First-principles data

## rhombohedral Pt<sub>2</sub>Ge<sub>3</sub>S<sub>2</sub>Se<sub>3</sub> (space group R3m), external pressure of 0.5 GPa
r²SCAN results
remark: without LO-TO splitting
highest zone-center phonon: 251 cm-1

## tetragonal ordered Mg<sub>0.2</sub>Cd<sub>0.8</sub>S (space group I-4m2)
PET-OMAD-S (machine-learned potential) results
shear modulus (Hill average): 16.73 GPa
Young's modulus (Hill average): 45.85 GPa
elastic constant C11: 86.80 GPa
elastic constant C12: 37.77 GPa
elastic constant C13: 52.74 GPa
elastic constant C33: 70.36 GPa

## rhombohedral WRu<sub>3</sub>Si<sub>4</sub> (space group R3), +0.75% shear, axes [11-20] and [1-100]
r²SCAN results
remark: without LO-TO splitting
highest zone-center phonon: 436 cm-1

## tetragonal Cu<sub>2</sub>NiSiS<sub>4</sub> (space group I-42m)
GGA-PBEsol results
remark: not the ground state
elastic constant C13: 81.55 GPa
elastic constant C33: 125.1 GPa
elastic constant C44: 39.32 GPa
largest spin moment on one atom: 0.493 μB
Poisson's ratio (Hill average): 0.357
longitudinal speed of sound in a polycrystal: 5.634 km/s

## tetragonal In<sub>2</sub>GaAsSb<sub>2</sub> (space group P-4m2)
vdW-DF3-opt2 results
volume: 31.1 Å³/atom

## rhombohedral Al<sub>5</sub>P<sub>2</sub>As<sub>2</sub>Sb (space group R3m)
PET-MAD-S 1.6 (machine-learned potential) results
elastic constant C44: 35.16 GPa
Poisson's ratio (Hill average): 0.260
Vickers hardness (empirical estimate): 5.793 GPa
longitudinal speed of sound in a polycrystal: 5.931 km/s
transverse speed of sound in a polycrystal: 3.378 km/s
elastic Debye temperature: 392.3 K

## tetragonal Cs4OBrI (space group I4mm)
r2SCAN+D3(BJ)-ATM results
remark: without LO-TO splitting
highest zone-center phonon: 202 cm-1

## cubic VInF<sub>3</sub> (space group Pm-3m)
PET-OMat-S (machine-learned potential) results
bulk modulus: 64 GPa

## tetragonal MgZnY<sub>4</sub>Sc<sub>2</sub>N<sub>2</sub> (space group I4/mmm)
r2SCAN+D3(BJ) results
volume: 20.5 Å³/atom

## Na2CuAs (space group Cmcm)
HSE results
lowest optical phonon at the zone centre (negative if imaginary): 93.34 cm⁻¹

## trigonal Ni<sub>2</sub>Ga<sub>2</sub>Al (space group P-3m1), (0001) in-plane biaxial strain of +0.5%
r²SCAN results
volume: 13.6 Å³/atom

## Na2GeBr2Cl2 (space group Cmmm)
PET-OMat-S (machine-learned potential) results
elastic Debye temperature: 188.4 K

## orthorhombic CrNb<sub>2</sub>CN<sub>2</sub> (space group Immm), (010) in-plane biaxial strain of +1.5%
PBEsol+DMFT results
largest lasting moment of a d shell in the paramagnet: 2.306 μB
largest instantaneous moment of a d shell: 2.761 μB

## rhombohedral MgAgCl<sub>3</sub> (space group R-3), (0001) in-plane biaxial strain of +3%
PBEsol+D3(BJ) results
mean in-plane stress, positive in tension: 2.361 GPa

## BaSbAsO6 (space group P312)
HSE results
calculated smallest direct gap: 5.205 eV

## SrNiCuZn (space group R3m)
GGA-PBEsol results
elastic constant C13: 20.88 GPa
elastic constant C33: 93.32 GPa
elastic constant C44: 14.49 GPa
Drude plasma energy (mean over directions): 4.847 eV
Drude plasma energy (in the basal plane): 5.617 eV
resistivity times mean free path, ρλ (mean over directions): 12.79 10⁻¹⁶ Ω m²

## cubic MnCo<sub>2</sub>Ge (space group Fm-3m), external pressure of 10 GPa
r²SCAN results
lowest optical phonon at the zone centre (negative if imaginary): 242.6 cm⁻¹

## trigonal Sr<sub>2</sub>CaTe<sub>3</sub> (space group P-3m1)
GGA-PBEsol results
hole mass (harmonic mean over directions): 0.317 m_e
shear modulus (Hill average): 22.74 GPa
Young's modulus (Hill average): 56.67 GPa
elastic constant C11: 65.53 GPa
elastic constant C12: 19.27 GPa

## NaCaLuH6 (space group P-6), -1.5% biaxial strain in the (0001) plane
GGA-PBEsol results
calculated band gap: 2.94 eV

## tetragonal ordered Mg<sub>0.5</sub>Hg<sub>0.5</sub>Se (space group P4/mmm)
M06-SX results
calculated band gap: 0.00 eV

## monoclinic SrCa<sub>2</sub>Ni<sub>3</sub>Si<sub>6</sub> (space group C2/m)
MACE-MPA-0 (machine-learned potential) results
transverse speed of sound in a polycrystal: 3.701 km/s
elastic Debye temperature: 467.2 K

## tetragonal Mg<sub>2</sub>KInS<sub>4</sub> (space group I-42m)
r2SCAN+D4 results
remark: without LO-TO splitting
highest zone-center phonon: 340 cm-1

## cubic Cu<sub>5</sub>Al (space group F-43m)
WC results
volume: 12.6 Å³/atom

## rhombohedral RbTaN<sub>2</sub> (space group R-3m)
rSCAN results
volume: 14.6 Å³/atom

## triclinic PCl<sub>3</sub> (space group P-1)
HSE06+D3(BJ) results
volume: 28.0 Å³/atom

## AgCl (space group P63/mmc)
PBEsol+D3(BJ) results
volume: 19.0 Å³/atom
expt.: AgCl (Fm-3m): volume = 21.33 Å³/atom (diffraction)

## BaMgPH (space group P63mc)
r²SCAN results
density: 3.473 g/cm³
mean distance to the nearest neighbour: 2.277 Å
lattice constant a: 4.409 Å
lattice constant c: 11.00 Å
mean distance from the Mg site to its first shell of neighbours: 1.897 Å

## Ag4SrSb2 (space group R-3m)
HISS results
volume: 23.8 Å³/atom
expt.: volume = 23.19 Å³/atom (295 K, diffraction)

## Ag2CuGeS4 (space group I-4)
r2SCAN+SOC results
formation energy: -0.32 eV/atom

## trigonal Y<sub>3</sub>ScC<sub>2</sub>S<sub>2</sub> (space group P3m1)
GGA-PBEsol results
volume: 17.6 Å³/atom

## hexagonal Lu<sub>2</sub>O<sub>2</sub>S (space group P6<sub>3</sub>/mmc)
r²SCAN results
volume: 15.5 Å³/atom

## tetragonal Ga<sub>2</sub>PN (space group P-4m2)
GGA-PBEsol results
lowest optical phonon at the zone centre (negative if imaginary): 127.4 cm⁻¹
mean lattice thermal conductivity at 300 K: 44.00 W/(m K)
lattice thermal conductivity across the c axis at 300 K: 44.64 W/(m K)
lattice thermal conductivity along the c axis at 300 K: 42.71 W/(m K)
mean lattice thermal conductivity at 300 K with a single isotope of each element: 45.38 W/(m K)